Calculated properties

Within PBEsol+D3, lithium aluminate (LiAlO₂) (space group P6₃/mmc, #194) is found to have an average volume per atom of 9.8 A^3/atom. Experiment gives LiAlO2 (P41212) a volume of 10.43 Å³/atom (345 K, diffraction).

Within PBEsol, GeAs₂O₇ (space group P6₃/m, #176) is found to have an average volume per atom of 13.8 A^3/atom.

Ta₃Ag₂ (space group I4/mmm, #139) was studied in r2SCAN, where its average volume per atom equals 17.6 A^3/atom.

CsGeSb (space group P6₃mc, #186) was studied in TPSS, where its average volume per atom equals 37.1 A^3/atom.